| formula | space group | system | method | remark | result | experiment |
|---|---|---|---|---|---|---|
| rhombohedral MnVZr2 | R-3m, No. 166 | - | HSEsol | doubtful: the run may have ended in a false, metastable or unconverged electronic or spin state | density of states within about 0.4 eV of the Fermi energy 0.461 states/eV per atom; largest atomic spin magnetic moment 2.557 μB | - |
| rhombohedral AgBiI6Li2 | R3, No. 146 | - | LDA (VWN) | - | calculated energy gap 2.44 eV | - |
| trigonal CdS5SeZn5 | P3m1, No. 156 | - | PET-OMAD-S (machine-learned potential) | - | Voigt–Reuss–Hill shear modulus 28.87 GPa; VRH Young's modulus 76.10 GPa; C11 109.1 GPa; C12 53.59 GPa; C13 42.07 GPa; C33 133.8 GPa | - |
| monoclinic AuGaSTe | Cc, No. 9 | - | r2SCAN | - | volume per atom 26.3 Å3/atom | - |
| α-rhombohedral B | - | at 7.5 GPa | r2SCAN | - | C33 676.3 GPa; C44 227.7 GPa; Poisson's ratio (Voigt–Reuss–Hill average) 0.147; isotropic aggregate VP 14.54 km s⁻¹; polycrystalline shear wave velocity 9.353 km s⁻¹; elastic Debye temperature θD 1599 K | B (phase not stated) at ambient pressure: Poisson's ratio 0.089, longitudinal speed of sound 14.2 km/s (ceramic, ultrasonic velocity), transverse speed of sound 9 km/s, Debye temperature 1220 K (calorimetric, Debye fit near T = 0.3 theta) |
| Zn7Se6Te | R3m | - | PBEsol | - | volume per atom 23.1 Å3/atom | - |
| rhombohedral Al4AsInSb4 | R3m, No. 160 | ε_[11-20] = +1.5%, uniaxial | PBEsol | - | volume per atom 29.1 Å3/atom | - |
| trigonal Be2Cd2SSe3 | P3m1, No. 156 | - | r2SCAN | - | orientationally averaged effective hole mass (harmonic average) 0.440 m_0 | - |
| orthorhombic InSb2Sn | Cmmm, No. 65 | - | mBEEF | - | volume per atom 28.1 Å3/atom | - |
| trigonal Cu3Mg3S4Te2 | P3m1, No. 156 | at 1 GPa | MS-PBEl | - | volume per atom 22.4 Å3/atom | - |
| CdSiP2 | I-42d | - | PBEsol | - | volume per atom 20.9 Å3/atom | - |
| hexagonal STeTi | P63mc, No. 186 | - | rVV10 | - | compression modulus 34 GPa | - |
| tetragonal Hf4Mo | I4/m, No. 87 | - | HSE06 | - | density of states within about 0.2 eV of the Fermi energy 0.838 states/eV per atom | - |
| Cd3In2GaBi3S3 | Cm | - | BEEF-vdW | doubtful: it includes the strain energy of another functional's geometry | formation energy from the elements -0.25 eV/atom | - |
| Ga2AlP2As | P-3m1 | - | PET-OMat-S (machine-learned potential) | - | formation energy from the elements -0.12 eV/atom | - |
| tetragonal ordered Mg0.5Zn0.5O | P-4m2, No. 115 | at 1.5 GPa | DSH | - | calculated smallest valence-to-conduction band gap at the same k-point 5.142 eV | Mg0.5Zn0.5O (alloy, P63mc): band gap 4.5 eV (film) |
| InAlPSb | R3m | -1.2% biaxial strain in the (0001) plane | PBEsol | - | calculated energy gap 0.00 eV | - |
| orthorhombic Ir2Mg4Sc3Y | Amm2, No. 38 | (010) biaxial strain, ε = -2.25% | PET-OMAD-S (machine-learned potential) | - | volume per atom 20.5 Å3/atom | - |
| trigonal Cl6CsInSr | P312, No. 149 | - | PBEsol+D3(BJ) | - | me* 0.81 m_0 | - |
| tetragonal Au2Ca5O8 | I4/mmm, No. 139 | - | r2SCAN | - | wavenumber of the lowest-lying optical phonon at the Brillouin zone centre (negative if imaginary) -75.38 1/cm | - |
| tetragonal Al3Ru2Ta | P4mm, No. 99 | - | MACE-MPA-0 (machine-learned potential) | - | volume per atom 14.6 Å3/atom | - |
| monoclinic CaO8P2Sn | C2/m, No. 12 | - | PBEsol | - | elastic Debye temperature θD 508.3 K | - |
| Hf2Pt2GaSb | I-42d | - | PBEsol | - | C13 119.7 GPa; C33 219.5 GPa; C44 77.08 GPa; Poisson's ratio (Voigt–Reuss–Hill average) 0.315; isotropic aggregate VP 4.311 km s⁻¹; polycrystalline shear wave velocity 2.241 km s⁻¹ | - |
| rhombohedral CoNi3PdPt | R3m, No. 160 | - | EAM (force field) | - | compression modulus 201 GPa | - |